DFT-PBEsol run on AgRbS in #129, constrained to the RbNaS lattice finished: electron effective mass = 0.17 m₀
DFT-PBEsol run on BaHfSe2 in #160 finished: electronic DOS in a window of about ±0.2 eV centered on the Fermi energy = 0.893 states/eV per atom, average vF = 2.029 10⁵ m/s
DFT-PBE run on PdPtV6 in #123, under biaxial strain of +1% in the (001) plane finished: length of lattice vector a = 4.200 Å, length of lattice vector c = 6.342 Å, crystallographic density Dx = 9.011 g/cc, average distance from each atom to its closest neighbor = 2.631 Å, shortest Pd–neighbor distance in the first coordination shell = 2.631 Å, longest Pd bond length in the first coordination shell = 3.171 Å
DFT-PBE run on GaMnNiPt in #216 finished: V/N = 13.8 A^3/atom
rigid-ion Morse (force field) run on GeO6TiZn2 in #146 finished: elastic stiffness constant C44 = 51.22 GPa, Poisson's ratio (Hill) = 0.305, longitudinal sound velocity vl (polycrystalline) = 7.037 km/s, polycrystalline shear wave velocity = 3.729 km/s, Debye temperature from elastic constants = 575.2 K
DFT-PBEsol run on GaPt2Sb in #31, under biaxial strain of +2.4% in the (001) plane finished: length of lattice vector a = 3.916 Å, lattice parameter b = 6.150 Å, length of lattice vector c = 5.972 Å, crystallographic density Dx = 13.43 g/cc, average distance from each atom to its closest neighbor = 2.605 Å, shortest Sb–neighbor distance in the first coordination shell = 2.688 Å
AM05+SOC run on zinc blende CdTe finished: calculated Eg^dir = 0.472 eV; vs measured: band gap = 1.44 eV (β, 300 K)
DFT (LDA) run on ordered PbZr0.5Ti0.5O3 in #25, under biaxial strain of +1.5% in the (010) plane finished: V/N = 13.4 A^3/atom
GLLB-SC run on SnGeBi4Te8, sheet finished: calculated Eg^dir = 1.532 eV
Stillinger-Weber (force field) run on ordered HgS0.5Te0.25Se0.25 in #115, under biaxial strain of +2.4% in the (110) plane finished: elastic strain energy = 6.224 meV/atom, ⟨σ∥⟩ (tension positive) = 1.468 GPa
DFT-r2SCAN run on ScGa2Y3N6 in C2/m finished: V/N = 12.4 A^3/atom
rVV10 run on HfMgO3 in #140 finished: calculated Eg = 1.90 eV
BLYP run on MnCoS in P4/nmm finished: magnetic moment = 1.31 Bohr magnetons per atom
GW (G0W0@PBEsol) run on GeSi2 in #12, under biaxial strain of +1.5% in the (001) plane finished: calculated Eg = 0.72 eV
GFN1-xTB (tight binding) run on C6Si5Sn in #156, P = 3 GPa finished: electron effective mass = 0.74 m₀
MACE-MPA-0 (machine-learned potential) run on Li2CoMn3O8 in R-3m finished: V/N = 10.2 A^3/atom
DFT-PBEsol run on HfNbO6Sr2 in #123 finished: formation energy per atom = -3.14 eV/atom
MACE-MPA-0 (machine-learned potential) run on CPbSiSn in #156 finished: V/N = 20.1 A^3/atom
DFT-r2SCAN run on ZrPd6Ge3Si3 in P-6m2 finished: V/N = 15.8 A^3/atom
rev-vdW-DF2 run on PdSeS in P21/c, +0.5% biaxial strain in the (001) plane finished: longest Pd bond length in the first coordination shell = 2.464 Å, lattice strain Δd/d0 of the (001) planes = -0.226 %
PBE+D3(BJ) run on ordered In0.75Ga0.25Se in #156, under biaxial strain of -1% in the (0001) plane finished: lattice strain Δd/d0 of the (0001) planes = 0.593 %
DFT-PBE run on In2PdZn in #25, constrained to the PdCd2Zn lattice finished: electronic DOS in a window of about ±0.2 eV centered on the Fermi energy = 0.298 states/eV per atom, average vF = 7.581 10⁵ m/s
LAK run on PdNiGe2 in P21/m, -2.25% uniaxial strain along [010] finished: electronic DOS in a window of about ±0.2 eV centered on the Fermi energy = 0.327 states/eV per atom
rev-vdW-DF2 run on HfSe8TaZr2 in #12, applied [001]–[010] shear of +2.4% finished: elastic strain energy = 2.043 meV/atom, τ = 1.107 GPa
RPBE run on CsInMoWO8 in P3m1 finished: calculated Eg = 4.10 eV
DFT-r2SCAN run on B1 LaSe finished: elastic stiffness constant C44 = 18.01 GPa, Poisson's ratio (Hill) = 0.301, longitudinal sound velocity vl (polycrystalline) = 4.342 km/s, polycrystalline shear wave velocity = 2.317 km/s, Debye temperature from elastic constants = 252.5 K; vs measured: Debye temperature = 231 K (NaCl type, calorimetric, from specific heat at helium temperatures)
DFT-PBEsol run on GeSi6C in Pm, +1% biaxial strain in the (010) plane finished: V/N = 17.9 A^3/atom
DFT-PBE run on PbS in Cmcm (remark: doubtful) finished: calculated Eg^dir = 1.051 eV; vs measured: PbS (rocksalt, Fm-3m): smallest direct gap = 0.41 eV (300 K, direct)
DFT-PBEsol run on HgZn5S6 in Pm, on the lattice of HgZn5Se6 finished: electron effective mass = 0.10 m₀
DFT-PBEsol run on TiNbCrN3 in P-3m1, P-3m1 order with 0% unlike pairs finished: formation energy per atom = -1.23 eV/atom
DFT-PBEsol run on α-O2Pb, under biaxial strain of +2% in the (100) plane finished: V/N = 13.9 A^3/atom; vs measured: unstrained O2Pb (Pbcn): volume = 13.49 Å³/atom (diffraction)
DFT (LDA) run on GaAlN2 in Pmn21 finished: V/N = 10.7 A^3/atom